Computed values

Formula, Space group, Case, Method, Remark, Result, experimental value
ordered LuTa₀.₅Nb₀.₅O₄, Immm, "ε_[001] = +2.4%, uniaxial", HSE06@PBE, -, theoretical smallest direct gap 4.451 eV, -
InB₃Sb₄, Pm, -, PET-MAD-S 1.6 (machine-learned potential), -, formation energy 0.4 eV/atom, -
Fe2Co3Ni3, P-4m2, "-2.4% biaxial strain in the (001) plane, other dimensions held", MACE-MPA-0 (machine-learned potential), -, "energy relative to the unstrained cell 16.46 meV/atom; mean in-plane stress, positive in tension -10.69 GPa", -
ordered Ga₁.₅Al₀.₅O₃, R3, under biaxial strain of +2% in the (0001) plane, SCAN, -, theoretical band gap 3.2 eV, "Ga1.5Al0.5O3 (alloy, monoclinic beta, C2/m): band gap 5.15 eV (film, XPS energy loss onset)"
PdCoNi, I4mm, -, MACE-MPA-0 (machine-learned potential), -, bulk modulus 186 GPa, -
VCuI2F, C2/m, at 6 GPa, r2SCAN meta-GGA, -, net magnetic moment 0.0 μB/atom, -
ordered Hf₀.₅Zr₀.₅O₂, P2₁/m, under biaxial strain of +1.6% in the (001) plane, PET-OMat-S+D3(BJ) (machine-learned potential), -, volume 11 Å³/atom, -
ScB12, Fm-3m, -0.75% biaxial strain in the (110) plane, DFT (PBE), doubtful, density of states within about 0.4 eV of the Fermi level 0.079 states/eV per atom, -